Computed values

- Ni2In (Cmcm), +3% uniaxial strain along [100], other dimensions held: PBEsol DOS near EF (about ±0.2 eV) 0.736 states/eV per atom, E(ε) − E(0) 6.175 meV per atom, σ (uniaxial, tension positive) 5.107 GPa
- Co1 Nb7 (Pm-3): optB88-vdW DOS near EF (about ±0.2 eV) 1.244 states/eV per atom
- Cu1 Mo3 V4 (P4/mmm): PBEsol DOS near EF (about ±0.2 eV) 1.012 states/eV per atom
- Co1 Ni1 Pt1 (P3m1), (11-20) in-plane biaxial strain of +3%: LDA DOS near EF (about ±0.2 eV) 1.251 states/eV per atom, mean carrier speed at the Fermi energy 3.107 10⁵ m/s, spin polarization near EF -70.31 %, largest local magnetic moment (spin contribution) 1.815 μB
- rock-salt CeN, (111) in-plane biaxial strain of +1%: r2SCAN (remark: doubtful) DOS near EF (about ±0.2 eV) 1.219 states/eV per atom
- Br6 Mn1 Ru1 (C2/m), (010) in-plane biaxial strain of -1.6%: LDA DOS near EF (about ±0.2 eV) 0.846 states/eV per atom, spin polarization near EF -9.26 %, largest local magnetic moment (spin contribution) 4.061 μB
- Ba1 O6 Pb1 Ta2 (P4/mmm), (001) biaxial strain, ε∥ = +2%, ε⊥ = 0: v2-sregTM DOS near EF (about ±0.2 eV) 0.363 states/eV per atom
- Al4 Mg1 Pd5 (P4/mmm), (100) biaxial strain, ε∥ = -3%, ε⊥ = 0: LDA DOS near EF (about ±0.2 eV) 0.323 states/eV per atom
- CaWMnP2 (I-4m2), +2% uniaxial strain along [100], other dimensions held: PBEsol DOS near EF (about ±0.2 eV) 0.647 states/eV per atom, spin polarization near EF -3.22 %, largest local magnetic moment (spin contribution) 2.358 μB, E(ε) − E(0) 3.342 meV per atom, σ (uniaxial, tension positive) 3.512 GPa
- In1 N1 Zr2 (P6_3/mmc), (0001) in-plane biaxial strain of +0.8%: r²SCAN+rVV10 DOS near EF (about ±0.2 eV) 0.407 states/eV per atom, E(ε) − E(0) 1.560 meV per atom, direction-averaged in-plane stress σip (positive for tension) 1.907 GPa
- rutile-type WO2, under 1.5 GPa: HSE06 DOS near EF (about ±0.2 eV) 0.148 states/eV per atom
- Ir2 Sn1 U2 (P4/mbm): HSE06 DOS near EF (about ±0.2 eV) 0.534 states/eV per atom, spin polarization near EF 22.22 %, largest local magnetic moment (spin contribution) 1.885 μB
- In3 Pd2 Pt1 Ti3 (P-62m), +2.4% [0001] uniaxial strain: PBEsol DOS near EF (about ±0.2 eV) 0.651 states/eV per atom, largest local magnetic moment (spin contribution) 0.312 μB, σ (uniaxial, tension positive) 1.260 GPa
- Al2 Mo1 Rh1 Ru2 (P4mm): LDA DOS near EF (about ±0.2 eV) 0.578 states/eV per atom
- Ta2Mo5 (C2/m): r2SCAN DOS near EF (about ±0.2 eV) 0.477 states/eV per atom, VRH shear modulus G 111.7 GPa, Hill-averaged Young's modulus 292.4 GPa, Poisson's ratio from the Hill-averaged bulk and shear moduli 0.308, polycrystalline P-wave velocity 5.726 km s⁻¹, transverse acoustic velocity vT in polycrystalline form 3.013 km s⁻¹
- As1 Na1 Tl1 (C2/m): r²SCAN+D3(BJ) DOS near EF (about ±0.2 eV) 0.336 states/eV per atom
- Se1 Sn1 (P-6m2): HSE12s DOS near EF (about ±0.2 eV) 0.239 states/eV per atom, mean carrier speed at the Fermi energy 7.769 10⁵ m/s
- Mo1 Si4 Ti3 (Pm), (001) in-plane biaxial strain of -1.5%: OFR2 DOS near EF (about ±0.2 eV) 0.563 states/eV per atom
- Cd4 Hf1 Sc3 (P4/mmm): HSE06 DOS near EF (about ±0.2 eV) 0.579 states/eV per atom, VRH shear modulus G 37.78 GPa, Hill-averaged Young's modulus 97.69 GPa, C11 97.36 GPa, C12 71.25 GPa, C13 67.85 GPa
- Mn3 Pd1 Ti4 (P4/mmm), +1.6% [110] uniaxial strain: PBEsol DOS near EF (about ±0.2 eV) 0.673 states/eV per atom, spin polarization near EF -25.84 %, largest local magnetic moment (spin contribution) 0.337 μB, E(ε) − E(0) 2.546 meV per atom, σ (uniaxial, tension positive) 4.223 GPa
- NiCo2Ge2 (Pmma): LDA DOS near EF (about ±0.2 eV) 0.695 states/eV per atom
- P1 Se1 U1 (P4/nmm), +2.4% [001] uniaxial strain: rMS-RPBEl DOS near EF (about ±0.2 eV) 1.778 states/eV per atom, spin polarization near EF 84.14 %, largest local magnetic moment (spin contribution) 2.122 μB [expt.: unstrained P1 Se1 U1 (P4/nmm): ordered moment 1.35 μB (for U, 4 K, neutron powder diffraction)]
- ScZrBi (I4/mmm), -4.5% biaxial strain in the (110) plane: vdW-DF2 DOS near EF (about ±0.2 eV) 1.195 states/eV per atom, E(ε) − E(0) 47.32 meV per atom, direction-averaged in-plane stress σip (positive for tension) -6.968 GPa
- Fe1 Si1 (P2_1/c), uniaxial ε_[100] = +1.6%, ε⊥ = 0: PBEsol DOS near EF (about ±0.2 eV) 0.912 states/eV per atom, spin polarization near EF -30.71 %, largest local magnetic moment (spin contribution) 0.846 μB, E(ε) − E(0) 3.524 meV per atom, σ (uniaxial, tension positive) 6.666 GPa